{"formula": "MnAl2O4 spinel", "sg": "Fd-3m", "case": "-1.6% biaxial strain in the (001) plane", "xc": "rigid-ion Morse (force field)", "energy difference ΔE with respect to the unstrained lattice [meV atom⁻¹]": 2.567, "direction-averaged in-plane stress σip (positive for tension) [GPa]": -2.721}
{"formula": "Ru6Ge2Si", "sg": "P-6", "case": "+1% biaxial strain in the (0001) plane", "xc": "LDA", "density of states N(E) averaged over approximately EF ± 0.2 eV [states/eV per atom]": 0.830, "energy difference ΔE with respect to the unstrained lattice [meV atom⁻¹]": 3.490, "direction-averaged in-plane stress σip (positive for tension) [GPa]": 3.877}
{"formula": "spinel Co2SiO4", "case": "under biaxial strain of +0.5% in the (001) plane", "xc": "rigid-ion Morse (force field)", "energy difference ΔE with respect to the unstrained lattice [meV atom⁻¹]": 0.430, "direction-averaged in-plane stress σip (positive for tension) [GPa]": 1.403}
{"formula": "SnMg4Se4Te", "sg": "#160", "xc": "PBE", "CBM effective mass [m0]": 0.26}
{"formula": "InLiCs2I6", "sg": "#123", "xc": "PBEsol", "remark": "doubtful", "density of states N(E) averaged over approximately EF ± 0.2 eV [states/eV per atom]": 0.149}
{"formula": "Pd5Ca", "sg": "#191", "xc": "PBEsol", "average volume per atom [Å3/atom]": 17.5, "experimental value": "volume 16.15 Å³/atom (diffraction)"}
{"formula": "pyrite-type NiS2", "xc": "PBEsol", "average volume per atom [Å3/atom]": 14.0, "experimental value": "volume 15.33 Å³/atom (diffraction)"}
{"formula": "ScInAlN3", "sg": "P3m1", "case": "+0.75% uniaxial strain along [11-20]", "xc": "MACE-MPA-0 (machine-learned potential)", "energy difference ΔE with respect to the unstrained lattice [meV atom⁻¹]": 0.538, "uniaxial tensile stress (negative in compression) [GPa]": 2.096}